Computed values

NiFe (R-3m, No. 166), +0.5% biaxial strain in the (0001) plane / GGA-PBEsol / volume per atom: 11 Å^3/atom [experiment: unstrained NiFe (P4/mmm): volume 11.49 Å³/atom (diffraction)]
TiWAl (Fmm2, No. 42), -1.6% uniaxial strain along [010] / PET-MAD-S 1.6 (machine-learned potential) / volume per atom: 16 Å^3/atom
HfMoCN (P3m1, No. 156) / PET-OMat-S (machine-learned potential) / volume per atom: 11 Å^3/atom
hexagonal GeO2, +2% biaxial strain in the (0001) plane / LAK / volume per atom: 14 Å^3/atom [experiment: unstrained GeO2 (P3121): volume 13.54 Å³/atom (298 K, diffraction)]
CoAl2CrO6 (R3) / PBE+U / volume per atom: 9 Å^3/atom
NaLaMn2O6 (P4/mmm), no spin / GGA-PBEsol / volume per atom: 10 Å^3/atom
Ba3ZrTi2O9 (P4mm, No. 99) / MACE-MPA-0 (machine-learned potential) / volume per atom: 14 Å^3/atom
BiMn2ScO6 (R3, No. 146) / LDA+U / volume per atom: 11 Å^3/atom
In4Se3 (Pnnm, No. 58), +2.4% biaxial strain in the (001) plane / PET-OMAD-S (machine-learned potential) / volume per atom: 28 Å^3/atom
CsCu2Br3 (Cmcm, No. 63), +0.5% uniaxial strain along [010] / GGA-PBEsol / volume per atom: 28 Å^3/atom [experiment: unstrained CsCu2Br3 (Cmcm): volume 29.52 Å³/atom (diffraction)]
Pb3ZrTi2O9 (Pmm2, No. 25), +1.6% biaxial strain in the (001) plane / PET-OMat-S (machine-learned potential) / volume per atom: 14 Å^3/atom
anatase-type SnO2, -2% uniaxial strain along [110] / rigid-ion Morse (force field) / volume per atom: 13 Å^3/atom [experiment: unstrained SnO2 (P42/mnm): volume 11.92 Å³/atom (diffraction)]